According to GGA-PBEsol, AgF2H (R-3m, #166) (biaxial ε∥ = +1%, (0001) plane) has an electron effective mass of 0.55 m_e.
According to r²SCAN, Rh3Zn2Sb (P-3m1, #164) (ε_[11-20] = -0.8%, uniaxial) (remark: doubtful: the k-mesh, or the interpolation on it, may be too coarse) has a strain energy per atom of -0.538 meV atom⁻¹ and a uniaxial stress σ (positive in tension) of 0.924 GPa.
According to BLYP, tungsten carbide (P63/mmc, #194) has an electronic density of states near the Fermi level (within about 0.2 eV) of 0.319 states/eV per atom and an energy relative to the WC-type phase of 199.8 meV atom⁻¹.
According to rVV10, C4H8N2O2Se (P-1) (remark: doubtful) has a hole effective mass (harmonic mean over directions) of 3.350 m_e.
According to GGA-PBEsol, CuGe (P213, #198) has an electronic density of states near the Fermi level (within about 0.2 eV) of 0.350 states/eV per atom.
According to HSE, ordered Cd0.8Hg0.2Te0.4Se0.6 (Cm, #8) has a calculated Eg of 0.60 eV.
At the PET-OMAD-S (machine-learned potential) level, ordered Mg0.5Hg0.5GeP2 (I-4, #82) shows a formation energy of -0.15 eV/atom.
At the HSE12 level, UFe6Ge6 (P6/mmm) shows a net spin moment of 1.34 Bohr magnetons per atom.
According to MS-PBEl, NiLu2S4 (Fd-3m, #227) (remark: not the ground state) has an electronic density of states near the Fermi level (within about 0.4 eV) of 0.478 states/eV per atom, a spin polarisation near the Fermi level of -96.25 % and a largest atomic spin magnetic moment of 1.431 μ_B.
According to PET-OMat-S (machine-learned potential), ordered In0.125Al0.875As0.875P0.125 (Cm, #8) has a formation energy of -0.46 eV/atom.
According to PET-MAD-S 1.6 (machine-learned potential), ordered Sr0.25Ca0.75Po (Pm-3m, #221) has a bulk modulus of 37 GPa.
According to GGA-PBEsol, cesium tellurate (I4/mmm, #139) has an electron effective mass of 0.72 m_e.
According to GGA-PBEsol, Ni4Sn3Sb (Cm, #8) has an atomic volume of 16.7 A^3/atom.
At the GGA-PBEsol level, Fe6Co (R-3m, #166) (under 1.5 GPa) shows an electronic density of states near the Fermi level (within about 0.2 eV) of 0.843 states/eV per atom, a spin polarisation near the Fermi level of 34.61 %, a largest atomic spin magnetic moment of 2.429 μ_B, a MAE (positive for easy axis) of 0.004 meV atom⁻¹, a magnetocrystalline anisotropy energy density (positive for an easy axis) of 0.058 MJ/m³ and an orbital moment m_orb of the most strongly magnetic element of 0.046 μ_B.
According to r2SCAN+rVV10, Bi3SbTe6 (R-3m, #166) (under 6 GPa) has a (V − V0)/V0 of -11.77 %.
According to vdW-DF-cx, GeHfO3 (R3m, #160) has an atomic volume of 14.0 A^3/atom.
According to PBEsol+D3(BJ), an isolated sheet of BiSbSeTe2 has a calculated smallest direct gap of 0.958 eV.
At the HSE level, AgInSTe (R3m, #160) shows a bulk modulus of 46 GPa.
Experiment gives unstrained SiC (R3m) a volume of 10.36 Å³/atom (diffraction). According to DFT-LDA, silicon carbide (P-4m2, #115) (biaxial ε∥ = -1%, (001) plane) has an atomic volume of 10.3 A^3/atom.
According to SevenNet-0 (machine-learned potential), Ir3Co4 (Immm) has a softest optical mode frequency at q = 0 (negative if unstable) of 49.43 1/cm.
At the GGA-PBEsol level, nickel oxalate (P21/c, #14) shows an atomic volume of 9.6 A^3/atom.
At the HSE06+D3 level, C8H2F4Se4 (C2/m, #12) (under 4.5 GPa) shows a unit-cell parameter a of 9.593 Å, a unit-cell parameter b of 9.154 Å, a lattice parameter c of 5.987 Å, a density of 3.105 g/cm³, a mean nearest-neighbour distance of 1.430 Å and an average distance from the Se site to the atoms in its nearest-neighbour shell of 1.615 Å.
At the GGA-PBEsol level, Ca5P8 (C2/m) (+2% biaxial strain in the (001) plane) shows a hole effective mass (harmonic mean over directions) of 0.635 m_e, a strain energy per atom of 6.133 meV atom⁻¹ and an avg. in-plane stress (+ = tension) of 2.266 GPa.
At the rVV10 level, Si4H8N2S2 (C2/c, #15) shows an atomic volume of 13.8 A^3/atom.
At the MACE-MPA-0 (machine-learned potential) level, TiWCo5IrAl4 (Pmmm) shows an atomic volume of 12.7 A^3/atom.
At the PET-OMat-S (machine-learned potential) level, MnPt2Al (Cmmm, #65) (remark: not the ground state) shows a formation energy of -0.70 eV/atom.
According to GGA-PBEsol, Zr2MoSi2 (P4/mbm) (+5.4% shear strain between [110] and [001]) has a calculated Eg of 0.00 eV.
In the lab, InN (Fm-3m) shows a bulk modulus of 170 GPa (rocksalt). According to HSEsol, rock-salt InN (Fm-3m) has a bulk modulus of 206 GPa.
When unstrained KGdTe2 (R-3m) is measured, the volume is 35.66 Å³/atom (diffraction). At the SevenNet-0 (machine-learned potential) level, KGdTe2 (R-3m, #166) (ε_[1-100] = +1%, uniaxial) shows an atomic volume of 37.3 A^3/atom.
At the HSE level, Au7Pt (I4/mmm, #139) shows a bulk modulus of 157 GPa.
According to vdW-DF, ordered Cd0.75Zn0.25Te0.5Se0.5 (Cm, #8) (P1 site ordering, fraction of unlike pairs = 50%) (remark: doubtful: it includes the strain energy of another functional's geometry) has an energy difference ΔE with respect to the C2 ordered configuration of 1.701 meV atom⁻¹.
According to rev-vdW-DF2, MgAs4O8 (P-1) has a formation energy of -1.42 eV/atom.